Computed values

As measured, GaAs (F-43m) has a volume of 22.59 Å³/atom (diffraction). We ran Tersoff (force field) on GaAs (gallium monoarsenide) and found that its average volume per atom is 23 Å³/atom.